ordered Ta0.5Nb0.5N in P-6m2, hexagonal was studied in PET-OMat-S (machine-learned potential), where its shear modulus (Hill average) equals 177.0 GPa, its Young's modulus (Hill average) equals 452.2 GPa, its elastic constant C11 equals 564.5 GPa, its elastic constant C12 equals 239.9 GPa, its elastic constant C13 equals 206.1 GPa and its elastic constant C33 equals 609.2 GPa.
BiSbSe3 in C2/m was studied in PBE+D3(BJ), where its shear modulus (Hill average) equals 24.67 GPa and its Young's modulus (Hill average) equals 61.35 GPa.
copper indium scandium oxide (Cu2InScO4) in P-3m1, trigonal was studied in MACE-MPA-0 (machine-learned potential), where its shear modulus (Hill average) equals 36.16 GPa, its Young's modulus (Hill average) equals 98.80 GPa, its elastic constant C11 equals 175.5 GPa, its elastic constant C12 equals 71.13 GPa, its elastic constant C13 equals 86.01 GPa and its elastic constant C33 equals 316.1 GPa.
ordered Sn1.5Ge0.5C in Imm2, orthorhombic was studied in MACE-MPA-0 (machine-learned potential), where its shear modulus (Hill average) equals 34.88 GPa, its Young's modulus (Hill average) equals 92.91 GPa, its Poisson's ratio (Hill average) equals 0.332, its Vickers hardness (empirical estimate) equals 5.268 GPa, its longitudinal speed of sound in a polycrystal equals 4.704 km/s and its transverse speed of sound in a polycrystal equals 2.361 km/s.
Cr2FeRuN in P4/mmm was studied in SevenNet-l3i5 (machine-learned potential), where its shear modulus (Hill average) equals 34.45 GPa, its Young's modulus (Hill average) equals 96.29 GPa, its elastic constant C11 equals 316.9 GPa, its elastic constant C12 equals 103.7 GPa, its elastic constant C13 equals 130.2 GPa and its elastic constant C33 equals 148.7 GPa.
Within PET-MAD-S 1.6 (machine-learned potential), strontium disilicide (SrSi2) in Pnma, orthorhombic is found to have a shear modulus (Hill average) of 23.79 GPa, a Young's modulus (Hill average) of 59.47 GPa, a Poisson's ratio (Hill average) of 0.250, a longitudinal speed of sound in a polycrystal of 4.807 km/s, a transverse speed of sound in a polycrystal of 2.776 km/s and an elastic Debye temperature of 310.6 K. In the lab, SrSi2 (P4332) shows a Debye temperature of 380 K (polycrystal, from elastic constants, quoted from Hashimoto et al.).
Within PET-OMAD-S (machine-learned potential), ordered Hf0.5Zr0.5N in C2/m, monoclinic is found to have a shear modulus (Hill average) of 143.8 GPa, a Young's modulus (Hill average) of 363.3 GPa, a Poisson's ratio (Hill average) of 0.263, a longitudinal speed of sound in a polycrystal of 6.472 km/s, a transverse speed of sound in a polycrystal of 3.669 km/s and an elastic Debye temperature of 537.0 K.
iron diarsenide (FeAs2) in Pnnm, orthorhombic was studied in PBE, where its shear modulus (Hill average) equals 112.8 GPa, its Young's modulus (Hill average) equals 267.1 GPa, its Poisson's ratio (Hill average) equals 0.183, its longitudinal speed of sound in a polycrystal equals 6.250 km/s and its transverse speed of sound in a polycrystal equals 3.892 km/s.
Within PBEsol, the In-Al-Bi compound InAl2Bi3 in P3m1, trigonal is found to have a shear modulus (Hill average) of 18.55 GPa, a Young's modulus (Hill average) of 48.25 GPa, an elastic constant C11 of 67.61 GPa, an elastic constant C12 of 28.36 GPa, an elastic constant C13 of 24.42 GPa and an elastic constant C33 of 72.97 GPa.
Within PET-OMAD-S (machine-learned potential), WO3 in Pm-3m is found to have a shear modulus (Hill average) of 125.0 GPa, a Young's modulus (Hill average) of 318.3 GPa, an energy relative to the P-421m structure of 20.58 meV/atom, a Poisson's ratio (Hill average) of 0.273, a longitudinal speed of sound in a polycrystal of 7.575 km/s and a transverse speed of sound in a polycrystal of 4.231 km/s.
rhombohedral La2MnCoO6 was studied in PET-OMat-S (machine-learned potential), where its shear modulus (Hill average) equals 60.97 GPa, its Young's modulus (Hill average) equals 161.3 GPa, its elastic constant C11 equals 241.0 GPa, its elastic constant C12 equals 129.2 GPa, its elastic constant C13 equals 96.24 GPa and its elastic constant C33 equals 241.4 GPa.
zirconium aluminum arsenide (Zr10Al3As3) in P-62m, hexagonal was studied in SevenNet-0 (machine-learned potential), where its shear modulus (Hill average) equals 26.34 GPa, its Young's modulus (Hill average) equals 72.91 GPa, its elastic constant C11 equals 153.8 GPa, its elastic constant C12 equals 105.4 GPa, its elastic constant C13 equals 76.18 GPa and its elastic constant C33 equals 130.2 GPa.
SnSi2Ge3 in I-4m2, tetragonal was studied in LDA, where its shear modulus (Hill average) equals 52.09 GPa, its Young's modulus (Hill average) equals 126.7 GPa, its elastic constant C11 equals 152.0 GPa, its elastic constant C12 equals 22.84 GPa and its elastic constant C13 equals 48.33 GPa.
the Co-Cu-Ga compound Co3Cu4Ga in P3m1, trigonal was studied in SevenNet-0 (machine-learned potential), where its shear modulus (Hill average) equals 34.23 GPa, its Young's modulus (Hill average) equals 94.97 GPa, its elastic constant C11 equals 194.2 GPa, its elastic constant C12 equals 133.6 GPa, its elastic constant C13 equals 96.09 GPa and its elastic constant C33 equals 224.5 GPa.
Within PET-OMat-S (machine-learned potential), Na3MgYSe4 in P-43m is found to have a shear modulus (Hill average) of 6.79 GPa, a Young's modulus (Hill average) of 19.18 GPa, an elastic constant C11 of 47.92 GPa, an elastic constant C12 of 31.29 GPa, an elastic constant C44 of 5.92 GPa and a Poisson's ratio (Hill average) of 0.413.
Within PET-OMat-S (machine-learned potential), CdCo2O3 in P3m1 (remark: not the ground state) is found to have a shear modulus (Hill average) of 24.26 GPa, a Young's modulus (Hill average) of 67.89 GPa, an elastic constant C11 of 149.9 GPa, an elastic constant C12 of 91.61 GPa, an elastic constant C13 of 82.72 GPa and an elastic constant C33 of 203.2 GPa.